Computed values

| compound | symmetry | system | method | remark | result | expt. |
|---|---|---|---|---|---|---|
| ordered RbBr₀.₅I₀.₅(110) slab | P4/mmm | slab thickness = 10.6 Å | PBE+D4 | - | ionization potential 5.67 eV | - |
| 4Hc-TaSe₂ | - | isolated sheet, thickness of 4 layers | PBE+D3(BJ) | - | mean distance to the closest neighbouring atom 2.595 Å; out-of-plane distance between the outermost atoms 22.04 Å; average spacing between neighboring layers 6.222 Å | - |
| AlSb(110) slab | - | slab thickness = 4.4 Å | LAK | - | EA 3.58 eV | electron affinity = 3.6 eV (single crystal, (110) face, 300 K) |
| ordered CrAs₀.₅Sb₀.₅ | P6̄m2 | - | PBE | - | atomic volume 18.4 Å³/atom | - |
| ordered Hf₀.₄Zr₀.₆S₂ | - | isolated sheet | revPBE | - | ionization potential 6.31 eV | - |
| MgAg₆Cl₈ | I4/mmm | - | PBEsol+D3(BJ) | - | theoretical widest band gap in the vicinity of the Fermi level 0.962 eV; theoretical E_LUMO − E_HOMO 0.962 eV | - |
| Cd4As2S | P3m1 | - | PBEsol | - | atomic volume 28.5 Å³/atom | - |
| KRbAu2 | Fm-3m | (110) surface, 8.7 Å film | HSE06 | - | ionization potential 3.68 eV | - |
| ordered Si₀.₃₇₅Ge₀.₆₂₅ | P4̄3m | - | PBEsol | - | Debye temperature (elastic) 423.0 K | - |
| SnSi₅ | P3m1 | - | PBE | without LO-TO splitting | highest Γ-point phonon frequency 478 cm⁻¹ | - |
| tetragonal HfO₂ | - | - | PBE | - | ⟨ε∞⟩ 5.024; orientationally averaged refractive index in the long-wavelength limit 2.241; extraordinary minus ordinary refractive index -0.121 | HfO2 (phase not stated): electronic permittivity = 4 (refractive index squared), refractive index = 1.95 (infrared) |
| rock-salt InN | Fm3̄m | - | r2SCAN+D4 | - | average DOS within approximately ±0.4 eV of the Fermi level 0.006 states/eV per atom | - |
| LaNi₂Ge₂ | I4/mmm | - | PBEsol | - | a-axis lattice constant 4.157 Å; c lattice constant 9.789 Å; ρ 7.882 g/cm3; mean distance to the closest neighbouring atom 2.534 Å; minimum interatomic distance 2.365 Å | a = 4.187, c = 9.918 Å (CeAl2Ga2 type) |
| fluorite-type PtAl2 | Fm-3m | neutral Pt vacancy, 48-atom cell | r2SCAN | - | mean outward displacement of first-shell atoms from the defect site 0.013 Å; greatest distance moved by any host atom 0.038 Å | - |
| PdS2 | - | neutral S-on-Pd antisite in a sheet, 24-atom cell | HSEsol | - | theoretical widest band gap in the vicinity of the Fermi level 1.789 eV; theoretical E_LUMO − E_HOMO 1.789 eV | - |
| cubic Laves phase SrPd2 | Fd-3m | Ba substituting for Sr, 12.5% Ba | PBE | - | average DOS within approximately ±0.4 eV of the Fermi level 0.413 states/eV per atom | - |
| CsCl-type HfRu | - | - | PBEsol | - | formation energy from the elements -0.79 eV per atom | formation enthalpy = -183.6 kJ/mol (calorimetry) |
| Pd₃P₂S₈ | P3̄m1 | Sn dopant on a P site (Sn_P), on 1 of 4 sublattice sites | MACE-MPA-0+D3(BJ) (machine-learned potential) | - | energy of substitution 0.47 eV | - |
| In3Al2P5 | I-4m2 | (100) surface, 8.1 Å film | r2SCAN | doubtful: it includes the strain energy of another functional's geometry | γ_surf 0.82 J m⁻² | - |
| Ta₂WSi₆ | C222 | Sn dopant on a Si site (Sn_Si) (next to 9 Si, 2 Ta and 3 W), dopant: Sn, 16.7% | r2SCAN | - | a-axis lattice constant 4.829 Å; b lattice parameter 8.483 Å; c lattice constant 6.654 Å; avg. dopant–NN distance (14 neighbors) 2.916 Å; volume change per atom 7.641 % | - |
| Ba₂SnPbZr₄O₁₂ | Amm2 | - | WC | - | me* 1.06 m0 | - |
| ordered Sn₀.₅Ge₀.₅ | R3̄m | - | PBE | - | average DOS within approximately ±0.2 eV of the Fermi level 0.145 states/eV per atom | - |
| B1 RbF | - | - | SevenNet-l3i5 (machine-learned potential) | - | atomic volume 23.7 Å³/atom | volume = 22.43 Å³/atom (diffraction) |
| Si3Ge | Cc | (010) surface, 6.7 Å film, hydrogen-capped | PBE | - | ionization potential 4.34 eV | - |
| ZrTi₃Nb₂N₆ | P4/mmm | - | r2SCAN | - | a-axis lattice constant 3.096 Å; c lattice constant 13.05 Å | - |
| β-Si3N4 | P63/m | - | HSE06 | - | theoretical widest band gap in the vicinity of the Fermi level 5.724 eV; theoretical E_LUMO − E_HOMO 5.724 eV | Si3N4 (amorphous): band gap = 5.0 eV (298 K) |
| WV₂MoO₁₀ | P4̄ | - | HSE06 | - | magnetization M 0.14 μB/atom | - |
| ordered In₀.₂₅Al₀.₇₅As | Cc | - | PBEsol | - | hole effective mass (harmonic mean over directions) 0.199 m0 | - |
| VNiSi | F4̄3m | neutral vanadium self-interstitial, 24-atom simulation cell | PBE | - | greatest distance moved by any host atom 0.091 Å | - |
| Li₂Ag₅ | C2/m | - | PBEsol | - | formation energy from the elements -0.10 eV per atom | - |
| CoPtSi₂(010) slab | Pmc2₁ | slab thickness = 17.7 Å | MACE-MPA-0 (machine-learned potential) | - | γ_surf 1.89 J m⁻² | - |
| AuCd | - | thin film exposing the (112̄0) face, ~8 Å thick | PBEsol | - | a-axis lattice constant 4.639 Å; b lattice parameter 5.226 Å; mean distance to the closest neighbouring atom 2.809 Å; out-of-plane distance between the outermost atoms 6.223 Å | - |